According to DFT-PBE, Al5CoMoTi in No. 123 ([100] axis strained uniaxially by +0.5%) has an electronic density of states near the Fermi level (within about 0.2 eV) of 0.727 states/eV per atom, a strain energy Es of 0.028 meV atom⁻¹ and a uniaxial stress (tension positive) of 0.341 GPa.
At the DFT (LDA) level, CO3Pb in No. 62 shows a computed lowest direct band-gap energy E_dir of 3.102 eV. When it is measured, the band gap is 4.4 eV.
According to DFT-PBEsol, Ga3AlIn2N6 in P31m (-1.5% uniaxial strain along [1-100]) has an effective mass of electrons of 0.14 m0.
At the PBE+D3(BJ) level, InGa3TeSe3 in P3m1 shows a ΔHf of -0.46 eV atom⁻¹.
According to DFT-PBEsol, m-HfO2 ((010) plane strained biaxially by +1%) (remark: doubtful) has a mh* (harmonic average over directions) of 2.374 m0.
At the PET-OMat-S (machine-learned potential) level, O6PbSnTi2 in No. 225 shows a longitudinal acoustic velocity (polycrystalline average) of 6.401 km/s, a polycrystalline transverse sound velocity of 3.526 km/s and a ΘD (elastic) of 505.1 K.
At the DFT-PBEsol level, GaO7VY2 in No. 8 ([010] axis strained uniaxially by -2.25%) shows an a-axis lattice constant of 6.928 Å, a b-axis length of 9.033 Å, a unit cell dimension c of 5.085 Å, a crystal density of 4.372 g/cc, a nearest-neighbor distance averaged over all atoms of 1.842 Å and a shortest V–X distance (X in the first shell) of 1.678 Å.
At the PET-OMat-S (machine-learned potential) level, CGe9 in No. 44 (remark: without LO-TO splitting) shows a top zone-centre optical mode of 596 1/cm.
According to DFT-PBEsol, NiAs-type NiTe ((0001) plane strained biaxially by -1%) has a mean atomic volume of 17.5 A^3/atom. Experimentally, unstrained NiTe (P63/mmc) has a volume of 18.15 Å³/atom (diffraction).
According to MACE-MPA-0 (machine-learned potential), pyrite-type FeTe2 has a mean atomic volume of 20.3 A^3/atom. Experimentally, FeTe2 (Pnnm) has a volume of 21.44 Å³/atom (diffraction).
At the DFT (LDA) level, BiINaP in No. 160 (using the AgBiPI cell parameters) (remark: without LO-TO splitting) shows a top zone-centre optical mode of 279 1/cm.
According to DFT-r2SCAN, Ba2ZrTiO6 in P4/mmm has a computed energy band gap of 2.23 eV. Measurements on Ba2ZrTiO6 (alloy, Pm-3m) find a band gap of 3.3 eV (diffuse reflectance).
At the MS2 level, PtSe2 in P-3m1 (on the lattice of SnSe2) shows a computed energy band gap of 0.61 eV. As measured, PtSe2 (1T, P-3m1) has a band gap of 0.62 eV (film, bilayer, scanning tunneling spectroscopy).
At the DFT (LDA) level, InSb-I (remark: without LO-TO splitting) shows a top zone-centre optical mode of 180 1/cm. As measured, it has a highest zone-centre phonon of 179.6 cm⁻¹ (zincblende, 300 K, polarized micro-Raman).
At the DFT (LDA) level, Nowotny–Juza LiPZn ([001] axis strained uniaxially by +1%) shows a strain energy Es of 0.554 meV atom⁻¹ and a uniaxial stress (tension positive) of 1.218 GPa.
According to DFT-PBEsol, NbO6ScSr2 in No. 38 has a ΔHf of -3.18 eV atom⁻¹.
According to PET-OMAD-S (machine-learned potential), GaInPSb in No. 25 has a mean atomic volume of 26.8 A^3/atom.
At the DFT-PBE level, cubic CaO3Sn shows a computed lowest direct band-gap energy E_dir of 2.298 eV.
According to AM05, NiCuAl2 in R3m (on the lattice of AgCuAl2) (remark: doubtful) has a mean carrier speed at the Fermi energy of 4.847 10⁵ m/s.
According to MACE-MPA-0+D3(BJ) (machine-learned potential), hexagonal GaN ((11-20) plane strained biaxially by +1.5%) has a mean atomic volume of 11.7 A^3/atom. As measured, unstrained GaN (P63mc) has a volume of 11.52 Å³/atom (diffraction).
According to DFT-r2SCAN, FeMnO6Sb2 in No. 15 has a computed k-mesh bandgap (can be wider than the actual bandgap, values under 0.1 eV given as 0) of 0.38 eV.
At the DFT (LDA) level, CdSm2YZn4 in No. 166 ([0001] axis strained uniaxially by -2%) shows a net magnetization of 1.50 μB/atom.
According to PBE0+D3(BJ)-ATM, an ultrathin sheet of Ga3In3SSe2Te3 has a computed energy band gap of 1.64 eV.
According to DFT-PBEsol, an ultrathin sheet of Ga2Se2Te (using the Sb2Se2Te cell parameters) (remark: doubtful) has an electronic density of states near the Fermi level (within about 0.2 eV) of 0.526 states/eV per atom.